First-principles data

Compound, Space group, System, Theory, Mean atomic volume [Å³ per atom], measured
monoclinic Sr2SnF8, "C2/m, no. 12", -, LDA, 15, -
Sr2RuH6, Fm-3m, +3% biaxial strain in the (001) plane, LDA, 12, unstrained Sr2RuH6 (Fm-3m): volume = 12.19 Å³/atom (diffraction)